Calculated properties

We ran HSE06 on AlIn₂BSb₄(010) surface (Cm, #8) (10.7 Å film) and found that its calculated smallest direct gap is 0.905 eV.
We ran HSE06 on LiCsTeCl₆(11-20) surface (P312, #149) (6.6 Å film) and found that its calculated smallest direct gap is 2.694 eV.
When the (100) surface plane of strontium gold phosphide (SrAuP) (Immm, #71) (8.6 Å film) is calculated with r²SCAN+SOC, the calculated smallest direct gap is 0.455 eV.
When Cd5Se2Te3 (Imm2) is calculated with HISS, the calculated smallest direct gap is 1.637 eV.
When HgAg₂SiS₃Se(010) surface (Cm, #8) (3.9 Å film) is calculated with HSE06, the calculated smallest direct gap is 1.788 eV.
We ran N12-SX on PbKF₂Br (Cmcm, #63) and found that its calculated smallest direct gap is 5.374 eV.
When the (010) surface plane of sodium thallium arsenide (Na₂TlAs) (P2₁/m, #11) (4.5 Å film) is calculated with r²SCAN, the calculated smallest direct gap is 0.765 eV.
We ran MS2 on a sheet of LiScI4 (C2/m) (4 layers) and found that its calculated smallest direct gap is 1.957 eV.
We ran HSE06@PBE on wurtzite AlP(11-20) surface (P6₃mc, #186) (3.9 Å film) and found that its calculated smallest direct gap is 3.289 eV. In experiments on bulk AlP (F-43m), the smallest direct gap is 3.62 eV.
We ran r²SCAN on the (100) surface plane of copper cadmium indium sulfide (CuCd₂InS₄) (I-42m, #121) (8.5 Å film) and found that its calculated smallest direct gap is 1.470 eV.
When the (001) surface plane of barium copper sulfide (BaCu₂S₂) (Pnma, #62) (15.3 Å film) is calculated with LDA, the calculated smallest direct gap is 0.900 eV. Experiment gives bulk BaCu2S2 (α, Pnma) a band gap of 2.3 eV.
We ran HSE06 on the (11-20) surface plane of lead tin selenide (Pb₃Sn₂Se₅) (R-3m, #166) (8.5 Å film) and found that its calculated smallest direct gap is 1.492 eV.
We ran r²SCAN on a 2D sheet of SrS₂O₆ (R3, #146) (3 layers) (remark: doubtful: the cells may differ in a second way, such as a distortion that only some of them made, so their differences needn't come from the stated change) and found that its calculated smallest direct gap is 6.332 eV.
We ran HSE06 on gallium aluminum nitride (GaAl₂N₃) (I-4m2, #119) and found that its calculated smallest direct gap is 4.573 eV. Experimentally, GaAl2N3 (alloy, P63mc) has a band gap of 4.87 eV (film, optical transmittance and reflectance).
We ran HSEsol on a 2D sheet of HfSeTe (Cm, #8) (2 layers) and found that its calculated smallest direct gap is 0.358 eV.
We ran HSE06 on SrSiAs₂O₈ (C2/m, #12) and found that its calculated smallest direct gap is 5.697 eV.